Computed values

In experiments on unstrained BN (hexagonal, AA' stacking, P63/mmc), the highest zone-centre phonon is 1366 cm⁻¹ (Raman spectroscopy). BN (Fmm2) (-1.2% uniaxial strain along [100]) was studied in GFN1-xTB (tight binding) (remark: without LO-TO splitting), where its highest phonon wavenumber at q = 0 (without LO–TO splitting) equals 1288 cm^-1. Within PW91, rhombohedral Hf4NbC5 (R-3m) (remark: doubtful: it includes the strain energy of another functional's geometry) is found to have a formation energy from the elements of -0.95 eV/atom. Experiment gives SiC (3-layer polytype, F-43m) at ambient pressure a highest zone-centre phonon of 795 cm⁻¹ (Raman). 4H-carborundum (at 10 GPa) was studied in DFT (PBEsol) (remark: doubtful: the pseudopotential, basis or grid may have caused an error; without LO-TO splitting), where its highest phonon wavenumber at q = 0 (without LO–TO splitting) equals 939 cm^-1. Within DFT (LDA), rhombohedral ordered ZnSn0.5Ge0.5O3 (R3) (remark: doubtful: it includes the strain energy of another functional's geometry) is found to have a formation energy from the elements of -1.74 eV/atom. tetragonal HfZrCrN3 (I4mm) was studied in DFT (LDA), where its magnetic moment equals 0.42 μ_B/atom. tetragonal ordered Ba0.5Ca0.5ZrO3 (P4/mmm) was studied in DFT (LDA), where its cell volume per atom equals 13.9 Å^3/atom. Measurements on unstrained BeSiN2 (Pna21) find a volume of 8.36 Å³/atom (diffraction). chalcopyrite beryllium silicon nitride (+1.6% uniaxial strain along [001]) was studied in MACE-MPA-0 (machine-learned potential), where its cell volume per atom equals 8.5 Å^3/atom. Within PET-OMAD-S (machine-learned potential), orthorhombic ordered Ge0.875Si0.125 (Pmn21) is found to have a bulk modulus K of 70 GPa. Within DFT (PBEsol), tetragonal Ba3ZrTi2O9 (P4mm) (at 20 GPa) (remark: doubtful) is found to have a hole conductivity effective mass (directional harmonic mean) of 0.577 mₑ. Experimentally, YN (Fm-3m) has a volume of 14.50 Å³/atom (diffraction). Within DFT (r2SCAN), rock-salt yttrium(III) nitride is found to have a cell volume per atom of 14.7 Å^3/atom. orthorhombic Fe2CoNi (Cmmm) was studied in DFT (PBE), where its density of states within about 0.2 eV of the Fermi energy equals 0.911 states/eV per atom, its mean Fermi speed equals 2.898 10⁵ m/s, its spin polarisation in the vicinity of the Fermi level equals -60.66 % and its maximum atom-resolved spin moment equals 2.611 μB. Within DFT (PBEsol), tetragonal ordered Ge2.5Si0.5N4 (I-4) (+1.2% biaxial strain in the (001) plane) is found to have an electron effective mass m* of 0.25 mₑ. orthorhombic ordered Al0.25In0.25Ga0.5Sb (P222) was studied in DFT (LDA) (remark: doubtful: it includes the strain energy of another functional's geometry), where its formation energy from the elements equals 0.01 eV/atom. Within PBE+U, monoclinic Ba6MnCo3O12 (C2) is found to have a cell volume per atom of 14.7 Å^3/atom. ScAl3O6 (R3) (+3.6% uniaxial strain along [0001], other dimensions held) was studied in MACE-MPA-0 (machine-learned potential), where its lowest optical phonon frequency at Γ (imaginary shown as negative) equals 212.6 cm^-1. orthorhombic AuInSn (Amm2) (-2% uniaxial strain along [001]) was studied in DFT (r2SCAN), where its cell parameter a equals 4.759 angstrom, its b equals 9.355 angstrom, its lattice parameter c equals 13.12 angstrom, its ρ_calc equals 9.787 g/cc, its average nearest-neighbor distance ⟨d_NN⟩ equals 2.848 angstrom and its minimum distance from Au to its nearest neighbors equals 2.833 angstrom. Al2PAs (P3m1) was studied in DFT (PBE), where its cell parameter a equals 3.963 angstrom, its lattice parameter c equals 6.513 angstrom, its ρ_calc equals 2.996 g/cc, its average nearest-neighbor distance ⟨d_NN⟩ equals 2.412 angstrom, its minimum distance from As to its nearest neighbors equals 2.451 angstrom and its largest As–ligand distance in the first coordination shell equals 2.485 angstrom. Within EAM (force field), trigonal CoPd (P3m1) (-2.4% uniaxial strain along [0001]) is found to have an E(ε) − E(0) of 4.732 meV per atom and an applied uniaxial stress (σ > 0 for tension) of -4.786 GPa. Within DFT (PBE), ZrWS8 (P422) is found to have a density of states within about 0.2 eV of the Fermi energy of 0.278 states/eV per atom. Within EAM (force field), PtNi2 (Immm) is found to have a cell volume per atom of 11.8 Å^3/atom. Within DFT (PBE), W2MoO9 (Cmmm) (+2% biaxial strain in the (010) plane) is found to have a calculated band gap E_g of 0.23 eV. Within revTPSS, rhombohedral ScYAl2O6 (R3) is found to have a calculated smallest valence-to-conduction band gap at the same k-point of 4.934 eV. Within PBE+D3(BJ), monoclinic NbW3S7Se (Pm) is found to have a cell parameter a of 5.556 angstrom, a b of 3.208 angstrom, a lattice parameter c of 12.05 angstrom, a ρ_calc of 7.327 g/cc, an average nearest-neighbor distance ⟨d_NN⟩ of 2.422 angstrom and a conventional unit cell angle β of 90.05 deg. rhombohedral ScAl2BiO6 (R3) was studied in DFT (PBEsol), where its cell parameter a equals 5.224 angstrom, its lattice parameter c equals 13.17 angstrom, its ρ_calc equals 6.462 g/cc and its average nearest-neighbor distance ⟨d_NN⟩ equals 1.955 angstrom. Within SevenNet-l3i5 (machine-learned potential), orthorhombic MnFe2Pt4Ni5 (Pmmm) (+2% uniaxial strain along [100]) is found to have an E(ε) − E(0) of 2.310 meV per atom and an applied uniaxial stress (σ > 0 for tension) of 2.936 GPa. Within PW91, WMoN2 (P-3m1) is found to have a density of states within about 0.2 eV of the Fermi energy of 0.451 states/eV per atom and a mean Fermi speed of 7.178 10⁵ m/s. When GaAs (F-43m) is measured, the volume is 22.59 Å³/atom (diffraction). Within Tersoff (force field), wurtzite gallium monoarsenide (P63mc) is found to have a cell volume per atom of 22.6 Å^3/atom. rhombohedral CuTlO2 (R-3m) was studied in DFT (PBE), where its ρ_calc equals 7.732 g/cc, its average nearest-neighbor distance ⟨d_NN⟩ equals 1.946 angstrom, its cell parameter a equals 3.555 angstrom, its lattice parameter c equals 17.66 angstrom and its average Tl-site bond length (6 nearest neighbors) equals 2.342 angstrom. Within PET-OMat-S (machine-learned potential), tetragonal NbMoCo6 (P4/mmm) is found to have a bulk modulus K of 215 GPa. Within PBE+D3, tetragonal ordered GaSb0.25As0.5P0.25 (P-42m) is found to have a bulk modulus K of 61 GPa. monoclinic PtNi3GeSi3 (Pm) (+3% uniaxial strain along [100], other dimensions held) was studied in DFT (PBE), where its density of states within about 0.2 eV of the Fermi energy equals 0.315 states/eV per atom. Within DFT (PBEsol), cubic ordered LiTa0.5Nb0.5O3 (Fm-3m) is found to have a cell volume per atom of 12.1 Å^3/atom.